Computed values

HSE06+D3 run on Bi₂Sn₅S₈ (bismuth tin sulfide) (space group P3̄m1, no. 164) finished: calculated energy band gap = 0.07 eV
HSE06, on the structure from r2SCAN run on IrSi₇O₁₆ (space group C2, no. 5) finished: high-frequency dielectric constant ε∞ = 2.41
the study of a defect (r2SCAN, against HSE06's band edges) run on wurtzite CdTe, P in an interstitial position finished: ΔEf of the defect at midgap under optimal growth conditions for its formation = 2.46 eV, energy to form the interstitial from its elemental reservoir at a mid-gap Fermi level = 2.46 eV
r2SCAN run on CaNbN₂ (calcium niobium nitride) (space group R3̄m, no. 166), neutral N vacancy defect, N-rich chemical potentials finished: E_f = 3.28 eV
r2SCAN+U run on Cs2CoSiO4 (space group Cmc21) finished: largest atomic magnetic moment = 2.47 Bohr magnetons, magnetization = 0.00 T, energy advantage of parallel spin alignment over the best alternative arrangement = -2 meV per magnetic atom
LDA run on Ni3B (space group Pnma), (111) surface, no spin finished: work function = 5.11 eV
r2SCAN run on TiSe₂ (titanium selenide) (space group Fd3̄m, no. 227) finished: net magnetic moment μ = 0.00 μB per atom
PBEsol run on ErIrP (erbium iridium phosphide) (space group Pnma, no. 62) (remark: 4f moments left out) finished: net magnetic moment μ = 0.00 μB per atom
r2SCAN run on ordered LiI₀.₂Cl₀.₈ (space group R3̄m, no. 166) finished: net magnetic moment μ = 0.00 μB per atom
r2SCAN+rVV10 run on rock-salt MgS finished: compression modulus = 82 GPa; vs lab value: bulk modulus = 78.9 GPa (powder, high-pressure equation of state)
r2SCAN+rVV10 run on Au3(BN4O12)(NO2)4(NO3)12 (space group P-1), (1-11) surface (remark: perhaps lowered by a distortion) finished: surface energy per unit area = 0.30 J m-2
r2SCAN run on CaNi₂As₂ (calcium nickel arsenide) (space group I4/mmm, no. 139) finished: E_form = -0.73 eV atom⁻¹
r2SCAN run on pyrite-type PtSb2 (space group Pa-3), (100) surface finished: ionization potential (IP) = 4.79 eV
HSE06+D3 run on chalcopyrite SnBeAs₂ (space group I4̄2d, no. 122) finished: calculated energy band gap = 1.26 eV
PBEsol run on Mg₃In₂Ge₃ (magnesium indium germanide) (space group Pnma, no. 62) finished: density ρ = 4.87 g cm⁻³, Fermi-level density of states = 0.26 per eV per atom
PBEsol run on Sn₄P₃ (tin phosphide) (space group R3̄m, no. 166), (101̄7) surface plane finished: work function = 4.17 eV